First-principles data

Cu<sub>6</sub>La<sub>4</sub>MnS<sub>10</sub> in No. 2 was studied in HSE06+D3 (remark: D3 may have made this false), where its theoretical bandgap equals 2.5 eV. KH in Fm-3m was studied in GGA-PBE, where its theoretical bandgap equals 3.4 eV. ScSI in Pmmn (on the r2SCAN+rVV10 structure) was studied in QSGW with the vertex, where its theoretical bandgap equals 3.2 eV. cubic perovskite ETO was studied in B3LYP, where its theoretical bandgap equals 0.8 eV. Within HLE17, K<sub>2</sub>Mn(SO<sub>4</sub>)<sub>2</sub>·2H<sub>2</sub>O in No. 2 (on the r2SCAN+U structure) is found to have a theoretical bandgap of 4.8 eV. In experiments on MnS2 (Pa-3), the band gap is 2.0 eV (approximate value quoted from Zhou et al.). pyrite-type manganese disulfide was studied in rev-vdW-DF2, where its theoretical bandgap equals 0.0 eV. When Cu2MgS4Si (Pmn21) is measured, the band gap is 3.2 eV (powder, UV/Vis/NIR diffuse reflectance). Within LC-ωPBE, wurtzite-stannite Cu<sub>2</sub>MgS<sub>4</sub>Si (on the r2SCAN structure) is found to have a theoretical bandgap of 8.1 eV. Experimentally, SnSe (Pnma) has a band gap of 0.9 eV (Pnma, indirect). alpha-tin monoselenide in No. 62 was studied in HSE06, corrected for spin-orbit coupling, where its theoretical bandgap equals 1.1 eV.